Computed values

Calculations on hexagonal NaAlPH (P6<sub>3</sub>mc) (at 2.5 GPa) with HSE06 yield a theoretical band gap of 3.08 eV.
Calculations on Ga4TeSe3 (Pm) with HSE06+D3(BJ) yield a theoretical band gap of 1.08 eV.
Calculations on hexagonal SrPd<sub>2</sub>In (P6<sub>3</sub>/mmc) (+1% uniaxial deformation along [11-20]) with HSEsol yield a theoretical band gap of 0.00 eV.
With r2SCAN+SOC, we obtain for tetragonal La<sub>3</sub>Cd<sub>2</sub> (I4/mmm) a theoretical band gap of 0.00 eV.
With LDA, we obtain for rock-salt SnSe (Fm-3m) (-1.2% uniaxial strain along [110]) a theoretical band gap of 0.00 eV. When SnSe (Pnma) is measured, the band gap is 0.92 eV (single crystal, grown by chemical vapour transport).
Calculations on Be2SnSiP4 (I-4) (+3% biaxial strain in the (001) plane, other dimensions held) with vdW-DF3-opt1 yield a theoretical band gap of 0.95 eV.
Calculations on cubic AuCu (Pm-3m) with OFR2 yield a theoretical band gap of 0.00 eV.
Calculations on orthorhombic ScGaAlN<sub>3</sub> (Imm2) (-3% biaxial (001) strain at constant perpendicular cell length) with B1WC yield a theoretical band gap of 2.64 eV.
With r2SCAN+D3(BJ), we obtain for K2NaP (F-43m) a theoretical band gap of 1.54 eV.
Calculations on MgMoO4 (C2/c) with PBEsol yield a theoretical band gap of 2.87 eV. Experiment gives MgMoO4 (C2/m) a band gap of 4.97 eV (single crystal, optical absorption edge).
Calculations on Rb2Zn2AsSb (P-6m2) (on the lattice of K2Zn2AsSb) with HSE06 yield a theoretical band gap of 0.47 eV.
Calculations on Y4Cu2LiAgC2 (I4/mmm) with BEEF-vdW yield a theoretical band gap of 0.00 eV.
With HSE06, we obtain for TiSiO4 (C2221) a theoretical band gap of 5.95 eV.
Calculations on tetragonal ScAu<sub>4</sub> (I4/m) (+2.4% [110] uniaxial strain, lateral dimensions fixed) with LDA yield a theoretical band gap of 0.00 eV.
Calculations on cubic YScCdAg (F-43m) with PBEsol yield a theoretical band gap of 0.00 eV.
Calculations on cubic Li<sub>3</sub>Ga (Fm-3m) (-3.6% biaxial (110) strain at constant perpendicular cell length) with MVS yield a theoretical band gap of 0.00 eV.
With HSEsol, we obtain for orthorhombic PbCdSnTe<sub>3</sub> (Imm2) a theoretical band gap of 0.00 eV.
With TASK, we obtain for K2Au2Se3S (Amm2) a theoretical band gap of 1.34 eV.
With DD-RSH-CAM, we obtain for NaInGeO4 (I-4) a theoretical band gap of 6.46 eV.
Calculations on tetragonal ordered Mg<sub>0.5</sub>Hg<sub>0.25</sub>Zn<sub>0.25</sub>Se (P-4m2) with DD-RSH-CAM yield a theoretical band gap of 2.54 eV.
With PBEsol, we obtain for AgTlTe (P4/nmm) a theoretical band gap of 0.30 eV.
Calculations on Ba2MgF6 (I4/mmm) (+1.5% biaxial strain in the (001) plane, other dimensions held) with B1WC yield a theoretical band gap of 8.62 eV.
With HSE06, we obtain for wurtzite boron monoarsenide (P6<sub>3</sub>mc) a theoretical band gap of 1.76 eV. Measurements on BAs (cubic (zinc blende), F-43m) find a band gap of 1.82 eV (single crystal, 300 K, UV-visible absorption).
With HSEsol, we obtain for hexagonal V<sub>4</sub>ZnGeC<sub>2</sub> (P-6m2) a theoretical band gap of 0.00 eV.